Q: What does GGA-PBEsol give for CuNiTiW (space group No. 216) (in the TiWMoNi lattice)?
A: The mean distance to the closest neighbouring atom is 2.646 Å and the ⟨d⟩ from the Cu site to its 8 NNs is 2.646 Å.

Task: estimate the GGA-PBEsol result for L12 TiPd3 (space group Pm-3m).
Answer: average Fermi velocity 2.544 10⁵ m/s, direction-averaged Drude plasma frequency 2.628 eV and direction-averaged ρλ 31.71 10⁻¹⁶ Ω m²

Task: estimate the PW91 result for rock-salt TiN (space group Fm-3m) (at 6 GPa).
Answer: cell volume per atom 9 Å^3/atom
When TiN (Fm-3m) at ambient pressure is measured, the volume is 9.51 Å³/atom (diffraction).

Task: estimate the GW (G0W0@PBE) result for cubic aluminium arsenide.
Answer: theoretical energy band gap 2.0 eV
Measurements on AlAs (F-43m) find a band gap of 2.15 eV (zincblende, 300 K, indirect).

Q: What does PET-MAD-S 1.6 (machine-learned potential) give for GaAl3As4 (space group P-43m)?
A: The average κ_L at room temperature is 44.07 W/m-K and the mean phonon thermal conductivity κ_ph at room temperature, excluding phonon-isotope scattering is 44.73 W/m-K.

Task: estimate the PET-OMat-S (machine-learned potential) result for Ga3BAs4 (space group P-43m).
Answer: average κ_L at room temperature 25.75 W/m-K and mean phonon thermal conductivity κ_ph at room temperature, excluding phonon-isotope scattering 26.37 W/m-K

Task: estimate the GGA-PBEsol result for TiSi3C4 (space group P-4m2) (-1% biaxial strain in the (001) plane).
Answer: strain perpendicular to the (001) plane 0.799 %

Task: estimate the GGA-PBEsol result for rocksalt hafnium(IV) carbide (at a pressure of 4 GPa).
Answer: cell volume per atom 12 Å^3/atom

Task: estimate the r2SCAN meta-GGA result for rorisite (CaFCl) (space group P4/nmm) (+3% biaxial strain in the (001) plane, other dimensions held).
Answer: total energy per atom referenced to zero strain 11.60 meV atom⁻¹ and average in-plane stress (tensile positive) 3.764 GPa

Task: estimate the GGA-PBEsol result for AlCo₂Nb (space group No. 123).
Answer: elastic modulus C13 157.4 GPa, elastic modulus C33 317.7 GPa, elastic modulus C44 123.5 GPa, direction-averaged Drude plasma frequency 5.304 eV, intraband plasma energy for polarisation parallel to the basal plane 5.258 eV and intraband plasma frequency ω_p (E ∥ c) 5.394 eV

Q: What does GGA-PBEsol give for MgZnTe2 (space group P-4m2) (-1.5% biaxial strain in the (001) plane)?
A: The modulus of rigidity (Hill average) is 15.76 GPa, the Young's modulus E in the Hill approximation is 42.39 GPa, the elastic modulus C11 is 73.61 GPa, the elastic modulus C12 is 23.60 GPa and the elastic modulus C13 is 37.55 GPa.

Task: estimate the LAK result for tin(II) tungstate (SnWO₄) (space group No. 109) (remark: doubtful: it includes the strain energy of another functional's geometry).
Answer: enthalpy of formation -1.9 eV/atom
When SnWO4 (phase not stated) is measured, the formation enthalpy is -1163 kJ/mol (298 K).

Q: What does r2SCAN meta-GGA give for wurtzite ZnS (space group P63mc) (+0.75% biaxial strain in the (0001) plane)?
A: The cell volume per atom is 20 Å^3/atom.
In experiments on unstrained ZnS (P63mc), the volume is 19.81 Å³/atom (diffraction).

Q: What does GGA-PBEsol give for L12 Pt3Zn (space group Pm-3m)?
A: The average DOS within approximately ±0.4 eV of the Fermi level is 0.762 states/eV per atom.

Q: What does GGA-PBEsol give for B4 magnesium selenide?
A: The bulk elastic modulus is 48 GPa.
In the lab, MgSe (Fm-3m) shows a bulk modulus of 62.8 GPa (powder, energy-dispersive X-ray diffraction under pressure).

Task: estimate the GGA-PBEsol result for cadmium carbodiimide (CdCN₂) (space group No. 166) (at a pressure of 5 GPa).
Answer: theoretical lowest direct band-gap energy E_dir 2.509 eV